{"compound": "AgNCO", "space_group": "P21/m", "system": "Ge substituting for C, 12.5% Ge", "method": "HSE06+D3(BJ)", "remark": "doubtful: the cells may differ in a second way, such as a distortion that only some of them made, so their differences needn't come from the stated change", "computed width of the largest electronic gap close to E_F [eV]": 3.236, "computed HOMO-LUMO energy gap ΔE_HL [eV]": 3.236}
{"compound": "Sn3Si13", "space_group": "R3m, rhombohedral", "method": "HSE06", "computed width of the largest electronic gap close to E_F [eV]": 0.494, "computed HOMO-LUMO energy gap ΔE_HL [eV]": 0.494}
{"compound": "Ba4Bi2O", "space_group": "P21/m", "method": "r2SCAN+D3(BJ)", "computed width of the largest electronic gap close to E_F [eV]": 1.006, "computed HOMO-LUMO energy gap ΔE_HL [eV]": 1.006}
{"compound": "Y2Sc2In3N7", "space_group": "R3m, rhombohedral", "system": "neutral In vacancy (site 1 of 3), 42-atom cell", "method": "DD-RSH-CAM", "remark": "doubtful: the moment doesn't fit the electron count, so bands are partly filled on this k-mesh", "computed width of the largest electronic gap close to E_F [eV]": 1.647, "computed HOMO-LUMO energy gap ΔE_HL [eV]": 0.000, "total spin magnetic moment of the cell [μ_B]": 2.5, "largest on-site spin moment [μ_B]": 0.544}
{"compound": "Li2TlGaSe4", "space_group": "I-4, tetragonal", "method": "MS1", "computed width of the largest electronic gap close to E_F [eV]": 1.739, "computed HOMO-LUMO energy gap ΔE_HL [eV]": 1.739}
{"compound": "TiGeO4", "space_group": "P21212, orthorhombic", "method": "DD-RSH-CAM", "computed width of the largest electronic gap close to E_F [eV]": 5.056, "computed HOMO-LUMO energy gap ΔE_HL [eV]": 5.056}
{"compound": "CsNa2Bi", "space_group": "P-3m1, trigonal", "method": "HSE06", "computed width of the largest electronic gap close to E_F [eV]": 0.490, "computed HOMO-LUMO energy gap ΔE_HL [eV]": 0.490}
{"compound": "Sc2S3", "system": "S-site Se (3-fold site) in a sheet, 1 in 21", "method": "HSE06", "computed width of the largest electronic gap close to E_F [eV]": 2.958, "computed HOMO-LUMO energy gap ΔE_HL [eV]": 2.958}
{"compound": "tellurobismuthite (Bi2Te3)", "system": "Bi-site Mn, 1 in 14", "method": "HISS", "computed width of the largest electronic gap close to E_F [eV]": 1.006, "total spin magnetic moment of the cell [μ_B]": 4, "largest on-site spin moment [μ_B]": 4.645, "experiment": "undoped Bi2Te3 (R-3m): band gap = 0.15 eV (0 K)"}
{"compound": "zinc-blende ZnS", "space_group": "F-43m, cubic", "system": "Zn-site Cr, 1 in 16", "method": "HSE06", "computed width of the largest electronic gap close to E_F [eV]": 1.177, "computed HOMO-LUMO energy gap ΔE_HL [eV]": 1.077, "total spin magnetic moment of the cell [μ_B]": 4, "largest on-site spin moment [μ_B]": 3.606, "experiment": "undoped ZnS (cubic, F-43m): band gap = 3.8 eV (single crystal)"}
{"compound": "Hf4ZrSSe9", "space_group": "P3m1, trigonal", "method": "rVV10", "computed width of the largest electronic gap close to E_F [eV]": 0.402, "computed HOMO-LUMO energy gap ΔE_HL [eV]": 0.402}
{"compound": "Ge2SeTe", "system": "Li substituting for Ge (3-fold site) in a sheet, 25% Li", "method": "SG4", "computed width of the largest electronic gap close to E_F [eV]": 0.215, "computed HOMO-LUMO energy gap ΔE_HL [eV]": 0.000}
{"compound": "Si6C5Ge", "space_group": "C222, orthorhombic", "system": "C-site P (site 3 of 3), 1 in 20", "method": "HSE06", "computed width of the largest electronic gap close to E_F [eV]": 0.666, "computed HOMO-LUMO energy gap ΔE_HL [eV]": 0.000}
{"compound": "monoclinic CaGe2O5", "method": "LDA", "computed width of the largest electronic gap close to E_F [eV]": 2.620, "computed HOMO-LUMO energy gap ΔE_HL [eV]": 2.620}
{"compound": "Ca2PtO4", "space_group": "Cmmm, orthorhombic", "method": "HISS", "computed width of the largest electronic gap close to E_F [eV]": 4.048, "computed HOMO-LUMO energy gap ΔE_HL [eV]": 4.048}
{"compound": "LiNbO3-type MgTiO3", "space_group": "R3c", "method": "HSE06", "computed width of the largest electronic gap close to E_F [eV]": 5.114, "computed HOMO-LUMO energy gap ΔE_HL [eV]": 5.114, "experiment": "MgTiO3 (geikielite, R-3): band gap = 3.7 eV"}
{"compound": "BaBr2F8", "space_group": "I-4", "system": "neutral Ba vacancy (12-fold site), 44-atom cell", "method": "PBEsol", "computed width of the largest electronic gap close to E_F [eV]": 3.314, "computed HOMO-LUMO energy gap ΔE_HL [eV]": 0.000}
{"compound": "MgCu2SiS4", "space_group": "Pmn21, orthorhombic", "system": "Cu-site Nb, 1 in 8", "method": "OFR2", "remark": "doubtful", "computed width of the largest electronic gap close to E_F [eV]": 0.432, "experiment": "undoped MgCu2SiS4 (orthorhombic, Pmn21): band gap = 3.2 eV"}
{"compound": "AgCrTiS4", "space_group": "P2/m", "system": "Cd substituting for Cr, 1 in 4", "method": "HSE06", "computed width of the largest electronic gap close to E_F [eV]": 0.467, "total spin magnetic moment of the cell [μ_B]": 8, "largest on-site spin moment [μ_B]": 3.020}
{"compound": "RbCuO", "space_group": "I4/mmm", "method": "WC", "computed width of the largest electronic gap close to E_F [eV]": 1.082, "computed HOMO-LUMO energy gap ΔE_HL [eV]": 1.082}
{"compound": "Ba3Hf2ZrO9", "space_group": "P-3m1, trigonal", "system": "Hf-site Nb, 1 in 6", "method": "HSE06", "computed width of the largest electronic gap close to E_F [eV]": 3.589, "computed HOMO-LUMO energy gap ΔE_HL [eV]": 0.714, "total spin magnetic moment of the cell [μ_B]": 1, "largest on-site spin moment [μ_B]": 0.676}
{"compound": "MnVP2O8F2", "space_group": "P-1, triclinic", "system": "neutral O interstitial, 28-atom cell", "method": "r2SCAN", "computed width of the largest electronic gap close to E_F [eV]": 1.044, "computed HOMO-LUMO energy gap ΔE_HL [eV]": 1.044}
{"compound": "cinnabar (HgS)", "space_group": "P3221", "system": "Sn substituting for S, 1 in 12", "method": "CAM-B3LYP", "computed width of the largest electronic gap close to E_F [eV]": 3.728, "computed HOMO-LUMO energy gap ΔE_HL [eV]": 3.728, "experiment": "undoped HgS (cinnabar (alpha), P3121): band gap = 2.1 eV (direct)"}
{"compound": "hexagonal perovskite Ba5Nb4O15", "system": "Nb-site Zr (3-fold site), 1 in 4", "method": "DD-RSH-CAM", "computed width of the largest electronic gap close to E_F [eV]": 3.091, "computed HOMO-LUMO energy gap ΔE_HL [eV]": 0.000, "total spin magnetic moment of the cell [μ_B]": 1, "largest on-site spin moment [μ_B]": 0.380, "experiment": "undoped Ba5Nb4O15 (P-3m1): band gap = 3.59 eV (powder, UV-vis diffuse reflectance)"}
{"compound": "Mo2S3Te", "space_group": "P2/m, monoclinic", "system": "neutral interstitial H atom, 24-atom cell", "method": "HSE06+D3(BJ)", "computed width of the largest electronic gap close to E_F [eV]": 0.669, "computed HOMO-LUMO energy gap ΔE_HL [eV]": 0.000}
{"compound": "SiS2", "space_group": "P21/c, monoclinic", "method": "r2SCAN+rVV10", "computed width of the largest electronic gap close to E_F [eV]": 3.364, "computed HOMO-LUMO energy gap ΔE_HL [eV]": 3.364}
{"compound": "Ba2H3I", "space_group": "P-3m1, trigonal", "method": "r2SCAN50", "computed width of the largest electronic gap close to E_F [eV]": 5.528, "computed HOMO-LUMO energy gap ΔE_HL [eV]": 5.528}
{"compound": "Hf5SSe9", "space_group": "P3m1, trigonal", "method": "HSE06+D3(BJ)", "computed width of the largest electronic gap close to E_F [eV]": 1.143, "computed HOMO-LUMO energy gap ΔE_HL [eV]": 1.143}
{"compound": "Mg3BN3", "space_group": "P4/mmm", "system": "P substituting for B, 1 in 8", "method": "OFR2", "remark": "doubtful: the moment doesn't fit the electron count, so bands are partly filled on this k-mesh", "computed width of the largest electronic gap close to E_F [eV]": 0.713, "computed HOMO-LUMO energy gap ΔE_HL [eV]": 0.000}
{"compound": "MgZn6O7", "space_group": "R3m", "system": "Al substituting for Zn (site 2 of 6), 4.17% Al", "method": "HSE06", "remark": "doubtful", "computed width of the largest electronic gap close to E_F [eV]": 1.874}
{"compound": "KIrS2", "space_group": "R3m", "method": "SG4", "computed width of the largest electronic gap close to E_F [eV]": 1.153, "computed HOMO-LUMO energy gap ΔE_HL [eV]": 1.153}
{"compound": "HfVBr6", "space_group": "P-31m, trigonal", "system": "neutral interstitial Li atom, 24-atom cell", "method": "CAM-B3LYP", "computed width of the largest electronic gap close to E_F [eV]": 2.937, "total spin magnetic moment of the cell [μ_B]": 8, "largest on-site spin moment [μ_B]": 2.552}